First-principles data

SnGeSb4Te8 (space group Cm, #8), ε_[001] = +2%, uniaxial
functional: PBEsol0
remark: doubtful: the step to a band edge, which was taken from another method's bands, may not hold here
calculated band gap E_g: 1.25 eV

Si3Ge5 (space group P3m1, #156)
functional: PBE0
calculated band gap E_g: 1.48 eV

HfGeO4 (space group Pmmm, #47), under 5 GPa pressure
functional: HSE06@PBE
calculated band gap E_g: 3.21 eV

Zr3Ge3N8 (space group R3, #146)
functional: HSE06@PBE
calculated band gap E_g: 2.19 eV

Al3P2As (space group P3m1), +2.25% shear strain between [1-100] and [11-20]
functional: DFT-PBE
calculated band gap E_g: 1.22 eV

MgPbPAs (space group R3m, #160)
functional: PBE+SOC
calculated band gap E_g: 0.00 eV

La2AgPb (space group P4/mmm, #123), under 6 GPa pressure
functional: DFT-r2SCAN
calculated band gap E_g: 0.00 eV

GeSi3C4 (space group P3m1, #156), ε_[0001] = +0.75%, uniaxial
functional: WC
calculated band gap E_g: 1.88 eV

InGaAl2N4 (space group Cm, #8)
functional: HSE06@PBE
calculated band gap E_g: 2.92 eV

stishovite (SiO2) (space group P42/mnm)
functional: DFT-r2SCAN
calculated band gap E_g: 6.31 eV
experimental value: optical gap = 8.75 eV (single crystal, 290 K, optical absorption threshold)

Na5AuSb2 (space group R-3m, #166)
functional: HSE06@PBE
calculated band gap E_g: 0.78 eV

WMo3Se8 (space group Pmm2, #25), -1.5% biaxial strain parallel to (010)
functional: HSE06@PBE
calculated band gap E_g: 1.39 eV

AlH3 (space group Pnnm), -3% biaxial strain in the (010) plane
functional: DFT-PBEsol
calculated band gap E_g: 3.09 eV
experimental value: unstrained AlH3 (R-3c): optical gap = 3.72 eV (powder, UV-vis diffuse reflectance absorption edge)

PbCdS2O6 (space group Pm), on the lattice of PbCdSe2O6
functional: PBE0@PBE
calculated band gap E_g: 4.40 eV

PtCu6 (space group R-3m, #166), -3% biaxial strain parallel to (0001), zero out-of-plane strain
functional: DFT-PBEsol
calculated band gap E_g: 0.00 eV

InGaP2 (space group R3m, #160), +2% biaxial strain parallel to (0001)
functional: r2SCAN+D4
calculated band gap E_g: 0.88 eV
experimental value: unstrained InGaP2 (phase not stated): band gap = 1.8 eV

ZnV2O6 (space group C2/m, #12), +1.6% biaxial strain parallel to (100)
functional: DFT-r2SCAN
remark: doubtful: this method may have relaxed the cell to another structure than the given one
calculated band gap E_g: 2.80 eV
experimental value: ZnV2O6 (C2): optical gap = 2.09 eV (from a Tauc plot for an indirect gap, at an unstated temperature, by diffuse reflectance, on a powder)

Sn3S5Se (space group P3m1, #156), ε_[0001] = -3%, uniaxial
functional: HSE06@PBE
calculated band gap E_g: 1.52 eV

In2Sb2S3Te3, two-dimensional structure
functional: SCAN
calculated band gap E_g: 0.30 eV

alpha-CaF2, ε_[110] = -0.75%, uniaxial
functional: PBE0@PBE
calculated band gap E_g: 10.23 eV
experimental value: unstrained CaF2 (Fm-3m): band gap = 12.0 eV (298 K)

WSTe (space group Cm), -2.4% uniaxial strain along [100]
functional: DFT-HSE06
calculated band gap E_g: 1.21 eV

ZnS (space group P63/mmc, #194)
functional: HSE06@PBE
calculated band gap E_g: 1.36 eV
experimental value: ZnS (phase not stated): band gap = 3.6 eV (bulk)

zinc-blende CuCl (space group F-43m)
functional: GW (G₀W₀@PBE)
calculated band gap E_g: 1.27 eV
experimental value: band gap = 3.4 eV (4 K)

hcp Ag, +1.5% biaxial strain parallel to (0001)
functional: AM05
calculated band gap E_g: 0.00 eV
experimental value: unstrained Ag (phase not stated): band gap = 0 eV (a metal, no gap)